DFT results

Formula, Symmetry, System, Functional, Volume per atom [Å^3/atom], experiment
L12 Sn3La, -, -, GGA-PBEsol, 26.5, volume 27.34 Å³/atom (diffraction)
NiCl, Fm-3m, -, GGA-PBE, 15.5, -
hexagonal Co6MoTi, #187, -, GGA-PBE, 11.4, -
H-phase AlTi2N, -, -, GGA-PBEsol, 12.9, -
AlB2-type NbB2, -, external pressure of 4 GPa, r2SCAN meta-GGA, 9.1, -
Mg3Sb2, P-3m1, -, vdW-DF2, 28.8, volume 26.18 Å³/atom (diffraction)
antifluorite Li2S, #225, -, PET-MAD-S 1.6 (machine-learned potential), 15.3, volume 15.62 Å³/atom (diffraction)
tetragonal Zr2CN, #123, -, DFT-LDA, 12.0, -
cubic Na, #229, external pressure of 2 GPa, GGA-PBEsol, 30.3, "Na (Im-3m) at ambient pressure: volume 37.71 Å³/atom (5 K, diffraction)"
cubic BAs, F-43m, -, DFT-LDA, 13.2, volume 13.63 Å³/atom (diffraction)
cubic BiY4As3, #221, -, PET-OMAD-S (machine-learned potential), 25.5, -
rock-salt YAs, Fm-3m, -, SCAN, 24.6, volume 24.21 Å³/atom (diffraction)
C49-TiSi2, -, -, DFT-LDA, 13.7, TiSi2 (Fddd): volume 14.14 Å³/atom (diffraction)
rocksalt NaH, -, -, GGA-PBEsol, 13.8, volume 14.53 Å³/atom (diffraction)
Ba4SO3, Pm-3m, -, GGA-PBEsol, 24.0, -
tetragonal Al2Ru, #123, -, WC, 16.7, -
tetragonal GaAlHgS4, #82, -, PET-OMAD-S (machine-learned potential), 22.1, -
hcp Ag, P63/mmc, -, r2SCAN meta-GGA, 17.4, volume 17.81 Å³/atom (diffraction)
NaNCS, R3m, -, PET-MAD-S 1.6 (machine-learned potential), 19.7, NaNCS (Pnma): volume 19.36 Å³/atom (diffraction)
tetragonal IrRuSi2, #123, -, AM05, 12.7, -
CsCl-type YMg, -, -, GGA-PBE, 27.5, volume 27.37 Å³/atom (diffraction)
trigonal CdMgS2, #156, -, PET-OMAD-S (machine-learned potential), 23.6, -
BAlP2, P-4m2, -, GGA-PBEsol, 15.7, -
plattnerite (PbO2), -, external pressure of 1.5 GPa, WC, 14.6, PbO2 (P42/mnm) at ambient pressure: volume 13.88 Å³/atom (diffraction)